Task: estimate the HSE06 result for NaSr₄SnSe₂S₂ (No. 59).
Answer: computed VBM–CBM gap 1.04 eV

Experiment gives GaF3 (R-3c) a band gap of 9.6 eV (rhombohedral).
Q: What does optB86b-vdW give for rhombohedral gallium fluoride?
A: The computed VBM–CBM gap is 4.98 eV.

Task: estimate the HSE06+D3 result for SbAsSe₃ (No. 14).
Answer: computed VBM–CBM gap 1.34 eV

Task: estimate the r2SCAN result for LiMgFeCr₂VO₈ (No. 12).
Answer: computed VBM–CBM gap 0.43 eV

Task: estimate the r2SCAN result for glaserite-type thallium molybdate (No. 164).
Answer: computed VBM–CBM gap 3.43 eV

Task: estimate the HSE06 result for the strontium hafnium nitride Sr₅Hf₂N₆ (No. 12).
Answer: computed VBM–CBM gap 2.21 eV

In experiments on ScVO4 (I41/amd), the optical gap is 3.49 eV (77 K, lowest band of the luminescence excitation spectrum).
Task: estimate the r²SCAN+rVV10 result for scandium vanadate (ScVO₄) (No. 15).
Answer: computed VBM–CBM gap 2.32 eV

Q: What does HSE06 give for ordered Ba₀.₅Sr₀.₅AlGeN₃ (No. 4)?
A: The computed VBM–CBM gap is 4.18 eV.